| compound | space group | system | measured | functional | remark | result |
|---|---|---|---|---|---|---|
| Ag1 Se8 Y5 | #82 | +1.12% shear strain between [001] and [100] | - | HSE06 | - | onset energy of strong light absorption (abs. coeff. 10/μm) 2.977 eV; R(589 nm) 26.76 %; n(589 nm) 3.144; optical constant k at λ = 589 nm 0.000; n(193 nm) 1.954; optical constant k at λ = 193 nm 2.000 |
| Al2 Ca3 Tl4 | #12 | - | - | PET-MAD-S 1.6 (machine-learned potential) | - | G_Hill 22.49 GPa; isotropic Young's modulus in the Voigt–Reuss–Hill (VRH) scheme 56.73 GPa; ν (Hill average) 0.261; polycrystalline P-wave velocity 3.169 km s⁻¹; shear sound speed (polycrystalline) 1.801 km s⁻¹; ΘD (elastic) 200.2 K |
| RbAlP | C2/m | +1.6% uniaxial strain along [010], other dimensions held | - | HSE06 | - | average electron effective mass 0.45 m_0 |
| A15 Ti3Ir | - | -1% uniaxial strain along [001] | - | r2SCAN+SOC | - | mean density of states in a window of roughly ±0.2 eV centred on EF 1.240 states/eV per atom; total energy per atom referenced to zero strain 0.094 meV/atom; applied uniaxial stress (σ > 0 for tension) -0.272 GPa |
| Cu12Zn3Sn | P4/mmm | at 4 GPa | - | PBEsol | - | atomic volume 12.0 Å3/atom |
| Ga2 Sb2 Se3 Te3 | #44 | - | - | HSE06 | - | mean density of states in a window of roughly ±0.2 eV centred on EF 0.329 states/eV per atom |
| Na1 O4 U1 | #166 | +2.4% biaxial strain in the (0001) plane | unstrained Na1 O4 U1 (R-3m): volume = 13.28 Å³/atom (diffraction) | rVV10+SOC | - | atomic volume 13.8 Å3/atom |
| Al4 Ga2 La1 Zn1 | #123 | - | - | PBEsol+D3 | - | ΔEf -0.29 eV/atom |
| Al1 Ga1 In2 O4 | #82 | - | - | HSE06 | - | mass density 5.243 g/cm³; average distance from each atom to its closest neighbor 2.030 Å; unit cell dimension a 5.527 Å; c 8.093 Å; ⟨dNN⟩ (O site, 2-fold coordination) 1.803 Å |
| C2 Ge3 Si1 | #1 | at 5 GPa | - | PBEsol | - | atomic volume 14.2 Å3/atom |
| Pb1 Se2 Sn1 | - | sheet, on the lattice of SnHgSe2 | - | r2SCAN | - | calculated minimum direct energy gap 0.903 eV |
| O7 Si2 V1 Zr1 | #5 | spins alternating (001) planes | - | r2SCAN | - | maximum atom-resolved spin moment 2.625 μ_B; energy relative to the solution obtained from ferromagnetic initial spins -0.38 meV per V atom |
| C28H20F4N6 | #11 | at 1.5 GPa | - | r2SCAN+D3(BJ) | - | lowest ω_opt(Γ) (< 0 if imaginary) 20.03 cm-1 |
| B1 In4 P1 Sb4 | #160 | - | - | PBEsol | - | mean density of states in a window of roughly ±0.2 eV centred on EF 0.158 states/eV per atom |
| V2FeGaN | P4/mmm | - | - | PBEsol+SOC | - | mean density of states in a window of roughly ±0.2 eV centred on EF 0.860 states/eV per atom; maximum atom-resolved spin moment 1.689 μ_B; max. abs. orbital moment on a single atom 0.069 μ_B |
| CsCl-type CsBr | #221 | -2.4% biaxial strain in the (110) plane | unstrained CsBr (CsCl type, Pm-3m): band gap = 7.3 eV (mostly low-temperature values) | HSE06 | - | calculated electronic band gap 5.57 eV |
| C1 Gd1 Ge1 Ru2 | #63 | - | - | r2SCAN | - | magnetic moment per atom 1.42 μB/atom |
| C22H14 | #2 | - | volume = 9.61 Å³/atom (103 K, diffraction) | r2SCAN+D3(BJ) | doubtful: the cell isn't fully relaxed | atomic volume 9.0 Å3/atom |
| CsScS2 | P63/mmc | at 2 GPa | - | HSE06 | - | unit cell dimension a 3.827 Å; c 15.66 Å; mass density 4.044 g/cm³; average distance from each atom to its closest neighbor 2.794 Å; minimum first-shell coordination distance d_min of Cs 3.366 Å; longest Cs bond length in the first coordination shell 3.366 Å |
| Al1 Cl6 Co1 | #15 | - | - | HSE06 | doubtful: it includes the strain energy of another functional's geometry | energy difference ΔE with respect to the C2 ordered configuration 2.574 meV/atom |
| hexagonal MoSi2 | - | +3% uniaxial strain along [0001] | - | r2SCAN | - | total energy per atom referenced to zero strain 12.93 meV/atom; applied uniaxial stress (σ > 0 for tension) 10.17 GPa |
| MgHfTiAg | P4mm | - | - | r2SCAN | - | R(589 nm) 59.12 %; n(589 nm) 3.073; optical constant k at λ = 589 nm 3.671; n(193 nm) 1.070; optical constant k at λ = 193 nm 2.099 |
| Cu1 Ni2 Sn1 | #123 | - | - | LDA | - | mean density of states in a window of roughly ±0.2 eV centred on EF 0.533 states/eV per atom; average Fermi velocity 4.745 10⁵ m/s |
| rhombohedral Bi2Te3 | - | +2.4% uniaxial strain along [0001] | - | GFN1-xTB (tight binding) | - | total energy per atom referenced to zero strain 1.452 meV/atom; applied uniaxial stress (σ > 0 for tension) 0.653 GPa |